How well do first-principles methods describe Sr3UO2(TeO3)4 (C2/c)?

Volume. Calculations give 17.59 Å³/atom with DFT (r2SCAN). In the lab it is 17.24 Å³/atom (193 K, diffraction).